Calculated properties

Task: estimate the r2SCAN meta-GGA result for RbBaHfTaO6 in P4/nmm.
Answer: cell volume per atom 13.9 Å^3/atom

Task: estimate the r2SCAN meta-GGA result for Ta4GeAs3 in P-6m2.
Answer: cell volume per atom 17.4 Å^3/atom

Q: What does r²SCAN+rVV10 give for NaNi2TeO6 in R3?
A: The cell volume per atom is 10.6 Å^3/atom.

Task: estimate the r2SCAN meta-GGA result for NaMoSi2O6 in C2/c.
Answer: cell volume per atom 11.4 Å^3/atom

Q: What does DFT (PBE) give for NaBH4 in R-3m?
A: The cell volume per atom is 9.3 Å^3/atom.

Task: estimate the DFT (PBE) result for In6Ge2OsO8 in Fm-3m.
Answer: cell volume per atom 16.0 Å^3/atom

Q: What does r2SCAN meta-GGA give for WMo(PO4)2 in Cm?
A: The cell volume per atom is 11.0 Å^3/atom.

Q: What does r²SCAN+U give for Cs2TiVF6 in P-3m1?
A: The cell volume per atom is 19.0 Å^3/atom.

Task: estimate the DFT (PBE) result for ErCrB4 in Cmmm.
Answer: cell volume per atom 9.6 Å^3/atom

Task: estimate the r2SCAN meta-GGA result for ordered Rb0.4K1.6O in I4/m.
Answer: cell volume per atom 22.4 Å^3/atom

Task: estimate the r2SCAN meta-GGA result for Ag6Al2Ge2O9 in P1.
Answer: cell volume per atom 14.7 Å^3/atom

Task: estimate the r²SCAN+rVV10 result for RbCaI3 in Pnma.
Answer: cell volume per atom 40.8 Å^3/atom

Task: estimate the r2SCAN meta-GGA result for ordered Na0.5Li0.5N3 in C2/m (spin-unpolarized).
Answer: cell volume per atom 12.2 Å^3/atom

Task: estimate the r²SCAN+rVV10 result for Mn7Sb2S10 in C2.
Answer: cell volume per atom 22.0 Å^3/atom

Q: What does r²SCAN+U give for Ag3MnV2O8 in P-1?
A: The cell volume per atom is 12.9 Å^3/atom.

Task: estimate the r2SCAN meta-GGA result for Ti4H5 in P-42m.
Answer: cell volume per atom 9.0 Å^3/atom

Task: estimate the r²SCAN+rVV10 result for Tl2Cd2Te3 in Imm2.
Answer: cell volume per atom 32.8 Å^3/atom

Q: What does r²SCANh give for ZnBeGe2N4 in P-42m?
A: The cell volume per atom is 10.1 Å^3/atom.

Q: What does r²SCAN+U give for Co5Al3O12 in C2/m?
A: The cell volume per atom is 9.2 Å^3/atom.

Task: estimate the r2SCAN meta-GGA result for MgNiBi in Pnma.
Answer: cell volume per atom 19.9 Å^3/atom

Task: estimate the DFT (PBE) result for Ta3VO6 in P1.
Answer: cell volume per atom 13.2 Å^3/atom

Q: What does r²SCAN+D4 give for PON in Pca21?
A: The cell volume per atom is 11.7 Å^3/atom.

Q: What does r2SCAN meta-GGA give for Na2YbHfF8 in I-4?
A: The cell volume per atom is 13.2 Å^3/atom.

Q: What does DFT (PBEsol) give for BaCo2Si2 in I4/mmm?
A: The cell volume per atom is 17.9 Å^3/atom.

Q: What does r2SCAN meta-GGA give for Sc2Mg3Ni2 in Cmmm?
A: The cell volume per atom is 19.1 Å^3/atom.

Task: estimate the DFT (PBE) result for TiFeCoGa in F-43m.
Answer: cell volume per atom 12.3 Å^3/atom

Task: estimate the r2SCAN meta-GGA result for LuB12 in Fm-3m.
Answer: cell volume per atom 7.9 Å^3/atom

Q: What does r²SCAN+rVV10 give for BaMn2P2 in I4/mmm?
A: The cell volume per atom is 20.9 Å^3/atom.
In the lab, BaMn2P2 (I4/mmm) shows a volume of 21.29 Å³/atom (diffraction).

Task: estimate the r2SCAN meta-GGA result for Be2ReO3(CN)3 in R3.
Answer: cell volume per atom 11.1 Å^3/atom

Q: What does r2SCAN meta-GGA give for MoCoB in Pnma?
A: The cell volume per atom is 10.1 Å^3/atom.
Measurements on it find a volume of 10.39 Å³/atom (diffraction).

Q: What does r2SCAN meta-GGA give for MgIr2Be2 in I4/mmm?
A: The cell volume per atom is 13.6 Å^3/atom.

Task: estimate the DFT (PBE) result for PtGaSi in F-43m.
Answer: cell volume per atom 17.2 Å^3/atom